Computed values

ordered Sc0.5In0.5N (space group P4/mmm, no. 123), at 3 gigapascals; SevenNet-l3i5 (machine-learned potential); mean atomic volume 12.1 A^3/atom
ZnS (space group P63mc), +1.5% biaxial strain in the (0001) plane; GGA-PBEsol; mean atomic volume 19.6 A^3/atom; vs experiment: unstrained ZnS (10-layer polytype, P63mc): volume 19.76 Å³/atom (diffraction)
ordered PbZr0.5Ti0.5O3 (space group Amm2, no. 38), at 15 gigapascals; GGA-PBEsol; mean atomic volume 12.2 A^3/atom
Cu2HgSiTe4 (space group I-4, no. 82); GGA-PBE; mean atomic volume 29.0 A^3/atom
ordered Sc0.75In0.25N (space group P4/mmm, no. 123); GGA-PBE; mean atomic volume 11.9 A^3/atom
Ge2VSbTe5 (space group P3m1, no. 156), ε_biax = -1.5% in the (0001) plane; rev-vdW-DF2; mean atomic volume 27.3 A^3/atom
CdZnSSe (space group P3m1), -1% biaxial strain in the (0001) plane; PET-OMat-S (machine-learned potential); mean atomic volume 24.5 A^3/atom
NiCuAl3 (space group P3m1, no. 156); EAM (force field); mean atomic volume 15.9 A^3/atom
Y2CdSe4 (space group P3m1, no. 156); revTPSS; mean atomic volume 33.8 A^3/atom
Ni4B3 (space group C2/c); PET-OMAD-S (machine-learned potential); mean atomic volume 8.3 A^3/atom; vs experiment: volume 8.52 Å³/atom (diffraction)
Re2AgAl (space group P4/mmm, no. 123); GGA-PBEsol; mean atomic volume 14.7 A^3/atom
Sb3AlB2P6 (space group P31m, no. 157); PET-MAD-S 1.6 (machine-learned potential); mean atomic volume 20.3 A^3/atom
cubic perovskite silver niobium oxide; PET-OMat-S (machine-learned potential); mean atomic volume 13.0 A^3/atom; vs experiment: AgNbO3 (Pbcm): volume 12.15 Å³/atom (292 K, diffraction)
MnVSb2Br2 (space group Pm, no. 6); DFT-LDA (remark: doubtful: the cell isn't fully relaxed); mean atomic volume 21.8 A^3/atom
TiMo2SiC4 (space group P3m1, no. 156), ordered P3m1 structure with 10% unlike-atom pairs; r²SCAN; mean atomic volume 12.3 A^3/atom
HfNbC2 (space group Fd-3m, no. 227); GGA-PBE; mean atomic volume 11.9 A^3/atom
Ba2CoMoO6 (space group Fm-3m, no. 225); GGA-PBEsol; mean atomic volume 12.8 A^3/atom; vs experiment: volume 13.22 Å³/atom (diffraction)
Sc2GaN3 (space group P-3m1), -0.8% uniaxial strain along [11-20]; GGA-PBEsol; mean atomic volume 10.6 A^3/atom
2H-tungsten telluride; DFT-LDA; mean atomic volume 23.9 A^3/atom
spinel trinickel tetrasulfide, under uniaxial strain of +1.5% in the [111] direction; PET-OMat-S (machine-learned potential); mean atomic volume 15.0 A^3/atom; vs experiment: unstrained Ni3S4 (Fd-3m): volume 15.10 Å³/atom (diffraction)
Li2TiMoO6 (space group R3, no. 146), ε_biax = +1.5% in the (11-20) plane; GGA-PBE; mean atomic volume 10.6 A^3/atom
wurtzite aluminium antimonide; PBE+D3; mean atomic volume 29.5 A^3/atom; vs experiment: AlSb (F-43m): volume 28.86 Å³/atom (diffraction)
LiOsCa2O6 (space group Fm-3m, no. 225); WC; mean atomic volume 11.1 A^3/atom
Zr2CN (space group Fd-3m, no. 227); GGA-PBE; mean atomic volume 12.6 A^3/atom
HfNbTi2O8 (space group P-4m2, no. 115); SevenNet-l3i5 (machine-learned potential); mean atomic volume 10.7 A^3/atom
ordered Zr0.5Ti0.5O2 (space group P4/mmm, no. 123); GGA-PBE; mean atomic volume 10.3 A^3/atom
GaScAl2O6 (space group R3, no. 146), ε_biax = -1.6% in the (11-20) plane; MACE-MPA-0 (machine-learned potential); mean atomic volume 9.6 A^3/atom
CoFe (space group Pm-3m, no. 221); WC; mean atomic volume 11.0 A^3/atom; vs experiment: volume 11.66 Å³/atom (diffraction)
MgO2 (space group Fm-3m); RPBE; mean atomic volume 10.5 A^3/atom
Sn2GeSi (space group Pmm2), -0.5% uniaxial strain along [001]; MACE-MPA-0 (machine-learned potential); mean atomic volume 28.0 A^3/atom
tetratantalum hafnium pentacarbide (HfTa4C5) (space group C2/m, no. 12), under uniaxial strain of -0.8% in the [010] direction; GGA-PBEsol; mean atomic volume 11.1 A^3/atom
cotunnite hafnium dioxide, ε_biax = -1% in the (010) plane; GGA-PBE; mean atomic volume 9.9 A^3/atom; vs experiment: unstrained HfO2 (P21/c): volume 11.53 Å³/atom (diffraction)